First-principles data

## GeSSe, 2D slab, -1% equibiaxial in-plane strain
HSE06+D3(BJ) results
computed VBM–CBM gap: 0.53 eV

## orthorhombic TiRu3Al6 (Amm2), ε_biax = +1% in the (010) plane
PET-MAD-S 1.6 (machine-learned potential) results
V/N: 14.3 Å^3/atom

## tetragonal Ruddlesden–Popper La-4310
PBE+U results
a-axis lattice constant: 3.876 angstrom
lattice parameter c: 28.00 angstrom
experiment: a = 3.843, c = 27.942 Å (single crystal, 301.15 K, single-crystal X-ray diffraction)

## hcp Li (P63/mmc), +1% uniaxial strain along [11-20]
DFT-PBE results
computed VBM–CBM gap: 0.00 eV
experiment: unstrained Li (bcc, Im-3m): band gap = 0 eV (a metal, no gap)

## monoclinic ZrSi2O6 (C2), uniaxial [010] strain of +2.4%
DFT-PBEsol results
a-axis lattice constant: 9.891 angstrom
b-axis lattice constant: 5.013 angstrom
lattice parameter c: 5.809 angstrom
ρ: 2.808 g cm⁻³
nearest-neighbor distance averaged over all atoms: 1.669 angstrom
minimum first-shell distance around Zr: 1.936 angstrom

## 14H-SiC (P3m1), -3% biaxial strain in the (10-10) plane
DFT-PBEsol results
conduction-band effective mass: 0.43 m0
experiment: unstrained SiC (alpha, wurtzite, P63mc): electron mass = 0.6 m_e (300 K)

## cubic gallium mononitride (Fm-3m), with the lattice vectors of ScN
DFT (r2SCAN) results
nearest-neighbor distance averaged over all atoms: 2.255 angstrom
average nearest-neighbor distance at the 6-coordinate Ga site: 2.255 angstrom

## orthorhombic La3TiAl2O9 (Cmmm)
MACE-MPA-0 (machine-learned potential) results
V/N: 11.5 Å^3/atom

## tetragonal CsPbHBr2 (P4/mmm)
PBE+D3 results
V/N: 34.8 Å^3/atom

## CuInF4 (C2/m), -1.6% biaxial strain in the (001) plane
DFT-PBEsol results
energy difference ΔE with respect to the unstrained lattice: 1.581 meV/atom
mean biaxial stress (tension positive): -0.972 GPa

## cubic KCu3MnS4 (P-43m), ε_biax = +1.5% in the (001) plane
DFT-PBEsol results
mean density of states in a window of roughly ±0.2 eV centred on E_F: 0.556 states/eV per atom
spin polarisation near the Fermi level: 100 %
maximum site-projected spin moment: 2.572 μ_B
energy difference ΔE with respect to the unstrained lattice: 0.892 meV/atom
mean biaxial stress (tension positive): 0.510 GPa

## monoclinic Hf2VN3 (P21/m), FM
DFT-PBEsol results
mean density of states in a window of roughly ±0.4 eV centred on E_F: 0.446 states/eV per atom
spin polarisation near the Fermi level: 15.04 %
maximum site-projected spin moment: 0.933 μ_B